Simulation summary

## Y3LuO6 (space group R3), +3.6% biaxial strain in the (0001) plane, other dimensions held
PBEsol results
conduction-band effective mass: 0.42 mₑ

## InGa5Sc2N8 (space group P-42m)
PBE results
conduction-band effective mass: 0.24 mₑ

## Co₃VLi₂O₈ (space group R3m, No. 160)
PBE results
conduction-band effective mass: 5.42 mₑ

## InKS₂ (space group R3̄m, No. 166), +1.5% biaxial strain in the (0001) plane, other dimensions held
PBE results
conduction-band effective mass: 0.22 mₑ

## Ruddlesden-Popper distrontium titanate, +2% biaxial strain in the (110) plane
PW91 results
remark: doubtful
conduction-band effective mass: 0.64 mₑ

## CdAl₂Se₄ (cadmium aluminum selenide) (space group Fd3̄m, No. 227)
LDA results
conduction-band effective mass: 0.07 mₑ

## Al₄P₃As (space group Amm2, No. 38), +1.2% uniaxial strain along [010]
rSCAN results
remark: doubtful
conduction-band effective mass: 0.31 mₑ

## delafossite copper indium oxide
GLLB-SC results
conduction-band effective mass: 0.43 mₑ

## Zn₃S₂Se (space group P3m1, No. 156), -1.2% biaxial strain in the (11-20) plane
LDA results
conduction-band effective mass: 0.13 mₑ

## In5AlP6 (space group P3m1)
PBE results
conduction-band effective mass: 0.07 mₑ

## Na3VO4 (space group I-42m)
r2SCAN results
conduction-band effective mass: 2.40 mₑ

## SrCaO2 (space group R-3m), +2.4% uniaxial strain along [0001]
r2SCAN results
conduction-band effective mass: 0.54 mₑ

## AlGaN₂ (space group P3m1, No. 156), -3.6% biaxial strain in the (0001) plane
LAK results
conduction-band effective mass: 0.29 mₑ

## InBN₂ (space group R3m, No. 160)
LDA results
conduction-band effective mass: 0.20 mₑ

## HfCO₄ (space group Cc, No. 9)
PBE results
conduction-band effective mass: 1.35 mₑ

## HfZrO₄ (hafnium zirconate) (space group Pc, No. 7)
r2SCAN results
conduction-band effective mass: 1.95 mₑ

## Sc2GaAl3N6 (space group P3m1)
LDA results
conduction-band effective mass: 0.47 mₑ

## GaSc₃O₆ (space group R3, No. 146)
PBEsol results
conduction-band effective mass: 0.74 mₑ

## AuNa₂KO₂ (space group I4mm, No. 107)
PBEsol+D4 results
conduction-band effective mass: 0.98 mₑ

## LiZnPO₄ (lithium zinc orthophosphate) (space group I4̄, No. 82)
PBEsol results
conduction-band effective mass: 0.53 mₑ

## GeSi2N4 (space group Cc), -3% uniaxial strain along [001], other dimensions held
PBEsol results
conduction-band effective mass: 0.77 mₑ

## Hf₂SrBaO₆ (space group P4/mmm, No. 123)
vdW-DF results
conduction-band effective mass: 0.47 mₑ

## zinc-blende cadmium(II) selenide (space group F4̄3m, No. 216), +1% biaxial strain in the (001) plane
r²SCAN+rVV10 results
conduction-band effective mass: 0.09 mₑ
experiment: CdSe (F-43m): electron mass = 0.119 m_e (film, doped, 10.5 nm, 4.2 K, cyclotron resonance)

## Ti₃Sr₂BaO₉ (space group P4/mmm, No. 123)
PBEsol results
conduction-band effective mass: 0.55 mₑ